Computed values

gamma′-V2O5 (Pnma); r2SCAN+U, of the electrons alone, at long wavelengths; optical anisotropy Δn 0.442; index of refraction 2.222 [experiment: V2O5 (Pmmn): refractive index = 2.42]
CsBeB3O6 (Pna21); r2SCAN, of the electrons alone, at long wavelengths; optical anisotropy Δn 0.066; index of refraction 1.586
ErBO3 (P-1); PBE0, of the electrons alone, at long wavelengths; optical anisotropy Δn 0.028; index of refraction 1.851 [experiment: ErBO3 (phase not stated): refractive index = 1.816 (at 589 nm, middle principal value)]
monoclinic Li2AlBTe4 (Pc, No. 7); B3LYP, of the electrons alone, at long wavelengths; optical anisotropy Δn 0.070; index of refraction 2.435
orthorhombic CdSiP2 (Pna21, No. 33); HSEsol, of the electrons alone, at long wavelengths; optical anisotropy Δn 0.044; index of refraction 3.008 [experiment: CdSiP2 (I-42d): size of the birefringence = 0.051 (at 2066 nm, 300 K, negative birefringence (ne < no)), refractive index = 3.16 (at 1067 nm, in the basal plane, quoted index for the OPO signal beam)]
monoclinic HfO2 (C2/m, No. 12); PBE0, of the electrons alone, at long wavelengths; optical anisotropy Δn 0.068; index of refraction 1.887 [experiment: HfO2 (phase not stated): refractive index = 2.08 (at 600 nm, 298 K)]
monoclinic SrAl2O4 (C2, No. 5); r2SCAN, of the electrons alone, at long wavelengths; optical anisotropy Δn 0.021; index of refraction 1.662 [experiment: SrAl2O4 (P21): refractive index = 1.663 (at 589 nm, greatest principal value)]
rhombohedral Ba3NiO4 (R-3, No. 148); HSE06, on the structure from r2SCAN+U, of the electrons alone, at long wavelengths; optical anisotropy Δn 0.069; index of refraction 1.981